Calculations on ScIn2N3 (space group Imm2) with DFT-PBEsol (remark: without LO-TO splitting) yield a highest phonon wavenumber at q = 0 (without LO–TO splitting) of 581 1/cm.
With DFT-r2SCAN, we obtain for rhombohedral Ca2LaNbO6 (calcium lanthanum niobium oxide) (space group R3) (remark: without LO-TO splitting) a highest phonon wavenumber at q = 0 (without LO–TO splitting) of 723 1/cm.
With DFT-HSE06, we obtain for monoclinic Ge2O7Ti2 (space group C2/m) (at the lattice parameters of Ti2Si2O7) a largest atomic spin magnetic moment of 0.892 Bohr magnetons.
Calculations on tetragonal BaOPb3Sb2 (space group I4mm) with SevenNet-0 (machine-learned potential) yield a volume per atom of 30.9 Å³/atom.
With r²SCAN+rVV10+SOC, we obtain for PbBi2S4 (space group R-3m) a calculated minimum direct band gap of 0.407 eV.
With RS-DDH, we obtain for trigonal ZnCd2Se3 (zinc cadmium selenide) (space group P3m1) a calculated energy gap of 1.65 eV. Measurements on ZnCd2Se3 (alloy, P63mc) find a band gap of 1.99 eV (295 K, photoluminescence).
With DFT-r2SCAN, we obtain for SnPbGe4 (space group Imm2) (+2.25% shear strain between [010] and [100]) a density of states within about 0.2 eV of the Fermi energy of 0.127 states/eV per atom, an energy relative to the unstrained structure of 0.988 meV per atom and a shear stress τ of 0.507 GPa.
With GW (G0W0 from HSE06), we obtain for B20 RuGe (space group P213) (remark: doubtful) a calculated minimum direct band gap of 0.634 eV. In the lab, it shows a band gap of 0.15 eV (B20 cubic, ceramic, electrical resistivity).